First-principles data

vdW-DF gives a free-standing 2D crystal of 6H-CdI2 (space group P-3m1, No. 164) (layer count 2) an electron affinity of 4.25 eV.
DFT-PBEsol predicts that the Ge(1 1 1) surface (slab thickness 6.7 Å, H-passivated) has an electron affinity of 4.11 eV.
HSE06@PBE predicts that the (0 1 0) facet of demicheleite-(I) (BiSI) (space group Pnma, No. 62) (6.2 Å slab) has an electron affinity of 3.86 eV. As measured, BiSI (Pnma) has an electron affinity of 4.3 eV (film, nanostructure, UPS ionisation energy minus optical gap).
r2SCAN+D3(BJ) gives a free-standing 2D crystal of InSb2S4Cl (space group C2/m, No. 12) (layer count 2) an electron affinity of 4.26 eV.
DFT (r2SCAN) gives a free-standing 2D crystal of SnGeSb4Te8 an electron affinity of 4.11 eV.
DFT-PBE predicts that the GaN(10-10) surface (8.3 Å slab) has an electron affinity of 3.98 eV. Experiment gives it an electron affinity of 4.06 eV ((10-10) face, scanning tunnelling spectroscopy in vacuum).
PBEsol+D3(BJ) gives a free-standing 2D crystal of GaSe (space group P-6m2, No. 187) (layer count 2) an electron affinity of 4.15 eV. Experiment gives GaSe (phase not stated) an electron affinity of 3.35 eV.
DFT-PBE predicts that the ordered Si0.5Sn0.5(1 0 0) surface (space group Imm2, No. 44) (slab thickness 8.4 Å, H-passivated) has an electron affinity of 3.42 eV.
hybrid DFT (HSE06) predicts that Bi at the Te position (Bi_Te) in a sheet of MoSTe (1-in-12 replacement) (remark: doubtful) has an electron affinity of 5.85 eV.
DFT-PBE predicts that the ordered Sb2Se1.5Te1.5(1 1 0) surface (space group P-1, No. 2) (7.0 Å slab) has an electron affinity of 4.18 eV.
DFT-PBE predicts that the (10-10) surface of wurtzite HgTe (space group P63mc) (8.0 Å film) has an electron affinity of 4.16 eV. When HgTe (F-43m) is measured, the electron affinity is 5.5 eV.
DFT (LDA) predicts that the ordered Cd0.5Zn0.5S(11-20) surface (space group R3m, No. 160) (3.9 Å slab) has an electron affinity of 3.75 eV.
DFT-PBEsol gives the (100) surface of In2O3 (space group Pbcn) (11.9 Å film) an electron affinity of 4.87 eV. When In2O3 (Ia-3) is measured, the electron affinity is 4.5 eV.
DFT-PBEsol gives the Ge2NPO(0 1 0) surface (space group Cc, No. 9) (12.4 Å slab) an electron affinity of 4.39 eV.
DFT-PBEsol predicts that a slab model of the (110) surface of InAs (thickness ~9 Å, P replacing the outermost As atoms) has an electron affinity of 4.22 eV.
PBE+D3(BJ) predicts that the InGaNAs(11-20) surface (space group R3m, No. 160) (3.7 Å slab) has an electron affinity of 3.95 eV.
DFT-PBEsol gives the PbCdTe2(11-20) surface (space group R-3m, No. 166) (4.4 Å slab) an electron affinity of 3.93 eV.
DFT (r2SCAN) predicts that the Te8Se(1 0 0) surface (space group C2, No. 5) (14.8 Å slab) has an electron affinity of 4.17 eV.
HSE06@PBE predicts that a free-standing 2D crystal of Al2Ga2TeSeS2 (remark: doubtful) has an electron affinity of 3.79 eV.
HSE06@PBE predicts that a free-standing 2D crystal of HfSn3Se6S2 has an electron affinity of 5.63 eV.
DFT-PBEsol predicts that the HgS(10-10) surface (space group P63mc, No. 186) (7.2 Å slab) has an electron affinity of 4.70 eV.
DFT-PBEsol gives P at the S position (P_S) in a sheet of Pt3SSe5 (1-in-4 replacement) (remark: doubtful) an electron affinity of 5.14 eV.
DFT-PBEsol gives the (0 0 1) facet of tetrarooseveltite (BiAsO4) (8.7 Å slab) an electron affinity of 4.61 eV.
DFT-PBEsol predicts that the (11-20) surface of AlGaMgO4 (space group R3m) (4.7 Å film) has an electron affinity of 3.70 eV.
DFT-PBEsol predicts that the (110) surface of AlN (space group F-43m) (15.5 Å film) has an electron affinity of 2.95 eV. When AlN (wurtzite, P63mc) is measured, the electron affinity is 1.9 eV (298 K).
DFT (r2SCAN) predicts that a sheet of WMoTe4 (space group Cm) (1 layer) has an electron affinity of 3.77 eV.
DFT (r2SCAN) gives the (001) surface of TiO2 (space group Pnma) (9.0 Å film) an electron affinity of 3.90 eV. Experiment gives TiO2 (rutile, P42/mnm) an electron affinity of 4 eV (single crystal, vacuum-reduced n-type, derived using Au work function 4.9 eV, Au Schottky barrier height).
DFT-PBEsol predicts that the (10-10) surface of LiCaP (space group P-62m) (6.0 Å film) has an electron affinity of 2.34 eV.
DFT (r2SCAN) predicts that the (010) surface of BaH2 (space group Pnma) (4.1 Å film) has an electron affinity of 1.21 eV.
PW91 predicts that the MgZn3S2Se2(11-20) surface (space group P3m1, No. 156) (4.0 Å slab) has an electron affinity of 3.15 eV.
PBE+D3(BJ) predicts that the wurtzite AlAs(10-10) surface (14.0 Å slab) has an electron affinity of 3.83 eV. Experiment gives AlAs (F-43m) an electron affinity of 3.5 eV (300 K).
r2SCAN+rVV10 gives a free-standing 2D crystal of NiPS3 (space group C2/m, No. 12) (1-layer) (remark: not the ground state) an electron affinity of 4.85 eV.